In<sub>2</sub>S (indium(I) sulfide) [R-3m, No. 166] was studied in BLYP (remark: doubtful: it relaxed to a cell whose proportions differ from the given one's by over 8%), where its calculated E<sub>g</sub> equals 0.00 eV.

HfNbCN [I4<sub>1</sub>md, No. 109] was studied in PBEsol+DMFT, where its calculated E<sub>g</sub> equals 0.00 eV.

Within DFT-HSE06, Mg<sub>4</sub>Se<sub>3</sub>O [P-43m, No. 215] is found to have a calculated E<sub>g</sub> of 1.96 eV.

Within DFT (LDA), tetradymite-type Sb<sub>2</sub>SeTe<sub>2</sub> (at p = 1 GPa) is found to have a calculated E<sub>g</sub> of 0.00 eV. Experiment gives Sb2SeTe2 (R-3m) at ambient pressure a band gap of 0.34 eV (296 K, optical transmission).

Within r2SCANh, β-cristobalite silica [I-42d, No. 122] (+1.6% biaxial strain parallel to (001)) is found to have a calculated E<sub>g</sub> of 7.33 eV. When unstrained SiO2 (amorphous) is measured, the band gap is 8.9 eV (approximate).

Ba4MgZn3Ge4 [I-42m] was studied in PBEsol+SOC, where its calculated E<sub>g</sub> equals 0.00 eV.

Within DFT-HSE06, YTe (yttrium monotelluride) [P4/nmm, No. 129] is found to have a calculated E<sub>g</sub> of 0.00 eV. As measured, YTe (Fm-3m) has a band gap of 0 eV (a metal, no gap).

Within DFT-HSE06, TiRuO3 [R-3] is found to have a calculated E<sub>g</sub> of 1.63 eV.

zinc-blende magnesium selenide [F-43m, No. 216] (+2.4% (111) biaxial strain, out-of-plane dimension fixed) was studied in DFT-PBEsol, where its calculated E<sub>g</sub> equals 2.23 eV. In the lab, unstrained MgSe (zinc blende, F-43m) shows a band gap of 4.05 eV (300 K).

Sb<sub>2</sub>O<sub>3</sub> (antimony trioxide) [P2<sub>1</sub>/c, No. 14] was studied in GW (G0W0@HSE06), where its calculated E<sub>g</sub> equals 3.73 eV. As measured, Sb2O3 (senarmontite, Fd-3m) has a band gap of 4.2 eV.

Within DFT-HSE06, NbVC [P2<sub>1</sub>/m, No. 11] is found to have a calculated E<sub>g</sub> of 0.00 eV.

Within HISS, ordered SrCuSi<sub>0.5</sub>Ge<sub>0.5</sub> [P-6m2, No. 187] is found to have a calculated E<sub>g</sub> of 0.00 eV.

In<sub>8</sub>Bi<sub>3</sub>P<sub>5</sub> [I-4m2, No. 119] was studied in DFT (LDA), where its calculated E<sub>g</sub> equals 0.00 eV.

Within DD-r2SCANH, LaO<sub>2</sub> [C2/m, No. 12] is found to have a calculated E<sub>g</sub> of 6.24 eV.

TeBiI [P3m1, No. 156] was studied in r2SCAN+rVV10, where its calculated E<sub>g</sub> equals 1.47 eV. Experiment gives it a band gap of 0.38 eV (trigonal layered ambient-pressure phase).

PdV<sub>2</sub>O<sub>6</sub> [C2/m, No. 12] was studied in TPSSh, where its calculated E<sub>g</sub> equals 2.27 eV.

Within BLYP, Ca2H3Br [P-3m1] is found to have a calculated E<sub>g</sub> of 1.71 eV.

Within DFT-PBEsol, NiO (nickel oxide) [P4<sub>2</sub>/mmc, No. 131] is found to have a calculated E<sub>g</sub> of 0.00 eV. As measured, NiO (NaCl type, Fm-3m) has a band gap of 4.0 eV.

CdI2-type silicon disulfide (uniaxial strain ε = +1% along [11-20]) was studied in r2SCAN0, where its calculated E<sub>g</sub> equals 3.10 eV.

Within DFT-HSE06, SnPtO<sub>4</sub> [I4<sub>1</sub>md, No. 109] is found to have a calculated E<sub>g</sub> of 2.67 eV.

CdSiN<sub>2</sub> [R-3m, No. 166] (constrained to the CdCN<sub>2</sub> lattice) was studied in DFT-HSE06, where its calculated E<sub>g</sub> equals 0.00 eV.

BeZn<sub>3</sub>Te<sub>2</sub>S<sub>2</sub> [C2, No. 5] was studied in DFT-HSE06, where its calculated E<sub>g</sub> equals 2.98 eV.

Li<sub>2</sub>CdI<sub>4</sub> [P-42m, No. 111] (+2.4% (001) biaxial strain, out-of-plane dimension fixed) was studied in DFT-HSE06, where its calculated E<sub>g</sub> equals 3.68 eV.

Within DFT-HSE06, RbKCaH<sub>4</sub> [I4mm, No. 107] is found to have a calculated E<sub>g</sub> of 4.49 eV.

Within evGW0@r2SCAN, MgGa<sub>2</sub>Se<sub>4</sub> (magnesium gallium selenide) [I-42m, No. 121] (constrained to the MgAl<sub>2</sub>Se<sub>4</sub> lattice) is found to have a calculated E<sub>g</sub> of 2.70 eV. As measured, unstrained MgGa2Se4 (defect chalcopyrite-like, tetragonal, I-4) has a band gap of 2.96 eV (powder, 300 K, UV-Vis-NIR diffuse reflectance).

In3GaAlN5 [Cm] was studied in DFT-PBEsol, where its calculated E<sub>g</sub> equals 0.40 eV.

Al<sub>3</sub>P<sub>2</sub>As [Imm2, No. 44] (+1.6% (001) biaxial strain, out-of-plane dimension fixed) was studied in DD-r2SCANH, where its calculated E<sub>g</sub> equals 2.35 eV.

Within WC, Sr2AsBr [R-3m, No. 166] (under biaxial strain of +3.6% in the (0001) plane) is found to have a calculated E<sub>g</sub> of 1.51 eV.

Within DFT (LDA), Ni4TeS3 [Pm] (+1.5% uniaxial strain along [100]) is found to have a calculated E<sub>g</sub> of 0.00 eV.

HgGaAlTeS<sub>2</sub>Se [P1, No. 1] was studied in PBE0, where its calculated E<sub>g</sub> equals 2.66 eV.

Within r2SCAN+rVV10, VMo<sub>3</sub> [Fm-3m, No. 225] is found to have a calculated E<sub>g</sub> of 0.00 eV.

Within DFT-HSE06, LuGeTe [P4/nmm, No. 129] (constrained to the ScGeTe lattice) is found to have a calculated E<sub>g</sub> of 0.00 eV.